[r²SCAN] calcium magnesium silicide [P4/nmm]: heat of formation = -0.48 eV atom⁻¹
[B3LYP-D3(BJ) energies with OrbMol vibrations in transition-state theory] Ti(NHMe)4, 150 °C: base-10 logarithm of the selectivity for oxide = 6.19
[r²SCAN] yttrium orthoaluminate [Imma]: calculated direct band gap = 4.95 eV
[r2SCAN+D4] GeS2 [P42/nmc]: D_calc = 3.39 g/cm^3, E_compound − E_competing phases = 29 meV per atom; vs lab value: GeS2 (phase not stated): density = 2.94 g/cm³ (287 K)
[r²SCAN] Y-Ru-Al compound Y2Ru2Al [Cmmm]: V/N = 21.1 Å³/atom
[r²SCAN] Na2SbF5 [P1]: high-frequency dielectric constant ε_∞ (r2SCAN) = 2.20
[GGA-PBE] BaAgGe (barium silver germanide) [P63/mmc], (10-12) face: E_surf = 0.51 J/m^2
[DD-RSH-CAM with spin-orbit coupling] Cd2OF2 [P-3m1]: calculated band gap = 3.65 eV
[HSE] hafnium titanate [Cmm2]: calculated direct band gap = 4.47 eV
[r²SCAN] Cd1 K2 O7 P2 [C2]: V/N = 15.1 Å³/atom; vs lab value: Cd1 K2 O7 P2 (C2/c): volume = 13.78 Å³/atom (diffraction)
[GGA-PBE] Y-In compound Y2In [P63/mmc], (10-12) face: workfunction = 3.47 eV
[RPBE] Ca2CdN2 (calcium cadmium nitride) [I4/mmm], (001) face: RPBE adsorption energy of H = -0.24 eV
[r²SCAN] Ti-Pt compound Ti3Pt5 [Ibam]: calculated band gap = 0.00 eV
[VASP (PBE)] AlP/Si with an anion-terminated interface at +1% strain (remark: positive if it keeps its carrier in the second material): valence-band discontinuity ΔE_V = 0.609 eV, conduction-band discontinuity ΔE_C = 0.524 eV
[GGA-PBEsol] anion-first MgCdTe2-on-In2PAs heterojunction at a strain of +0%: absolute strain in the barrier layer = 7.46 %
[VASP (PBEsol with hybrid band edges)] ZnTe, doped with 10^19.3 cm⁻³ As, grown at 1000 °C with anion share 0.2 and 10^0 bar of hydrogen: log10 hole carrier concentration (cm-3) = 19.27, acceptor level above the valence band maximum = 0.0495 eV, log₁₀(solubility/cm⁻³) = 19.59, μ − μ_sat = -0.144 eV
[our DFT code (PBE)] TiC/AlN/GaN structure at −2.4% strain with an 8-monolayer-thick barrier and In in channel monolayer 3 (remark: planes in order from the GaN): sheet density = 1.10 10¹²/cm², mean value of the barrier height = 2.52 eV, minimum nitride-plane buckling = 0.62 Å, depth of the electron gas = 6.09 Å, energy spacing of the quantised sub-bands = 1.11 eV
[r2SCAN+rVV10] LaMg3P3 (lanthanum magnesium phosphide) [Pnma]: net spin moment = 0.00 μB/atom
[HSE06+D3] ZrZnPN [P3m1]: heat of formation = -0.94 eV atom⁻¹
[r²SCAN] B1 N1 Ni1 Tb1 [P4/nmm]: heat of formation = -1.22 eV atom⁻¹
[r²SCAN] wurtzite cadmium selenide: heat of formation = -0.77 eV atom⁻¹; vs lab value: formation enthalpy = -136 kJ/mol, or -0.705 eV/atom (α (hexagonal), 298 K)
[r²SCAN] Y-Pd compound YPd [Cmcm], H_i center: H binding energy (one added atom) = 0.39 eV, relaxation volume of one H interstitial = 0.2 Å³, ΔM_tot of the cell on adding one H atom = 0.00 μB
[r²SCAN] Y2Mg2Nb3B12 [P-6m2]: net spin moment = 0.00 μB/atom
[HSE06+D3] mercury indium selenide [I-4]: calculated direct band gap = 1.47 eV, D_calc = 6.44 g/cm^3, E_compound − E_competing phases = -35 meV per atom; vs lab value: band gap = 1.45 eV, density = 6.3 g/cm³ (defect chalcopyrite)
[the study of a defect (r2SCAN, against HSE06's band edges)] In2Re3Se6 (indium rhenium selenide) [C2/c], H_i center: defect formation energy at mid-gap under the most favorable growth conditions = 1.31 eV, defect formation energy of interstitial hydrogen in the +1 charge state for E_F at the top of the valence band = 0.66 eV
[r²SCAN] Cs-Pd-Pb compound CsPd5Pb3 [P4/mmm]: heat of formation = -0.32 eV atom⁻¹
[r²SCAN] zirconium oxysulfide [P213]: D_calc = 4.94 g/cm^3, E_compound − E_competing phases = -31 meV per atom, crystal binding energy relative to isolated atoms = 6.63 eV atom⁻¹; vs lab value: density = 4.87 g/cm³ (cubic)
[r2SCAN with spin-orbit coupling] As4 I1 Na1 O6 [P6/mmm]: valence-band-edge spin splitting calculated with r²SCAN = 0.000 meV, r2SCAN Rashba coefficient α_R at the valence band maximum = 0.00 eV Å, spin splitting at the bottom of the conduction band with the r2SCAN meta-GGA = 0.000 meV, r2SCAN Rashba coefficient α_R at the CBM = 0.00 eV Å, valley splitting at the valence band maximum (r2SCAN) = 0.000 meV
[r2SCAN+rVV10] zirconium tin carbide MAX phase: D_calc = 7.25 g/cm^3, E_compound − E_competing phases = -16 meV per atom, crystal binding energy relative to isolated atoms = 6.70 eV atom⁻¹, DOS at E_F = 0.38 per eV per atom; vs lab value: density = 7.16 g/cm³
[our DFT code (PBE-D3)] SiHCl3 in a process run at 300 °C: E_TS on oxide = 0.51 eV, reaction energy on oxide = -0.35 eV, base-10 logarithm of the selectivity for oxide = -3.77, log₁₀ of the exposure needed for conformal coating of the hole (Pa·s) = 2.68
[r²SCAN] ZrCu2As2 (zirconium copper arsenide) [P-3m1]: heat of formation = -0.58 eV atom⁻¹
[GGA-PBE] K2Hf3Se6 (potassium hafnium selenide) [C2/m]: D_calc = 5.99 g/cm^3, E_compound − E_competing phases = -78 meV per atom, crystal binding energy relative to isolated atoms = 4.69 eV atom⁻¹, DOS at E_F = 0.35 per eV per atom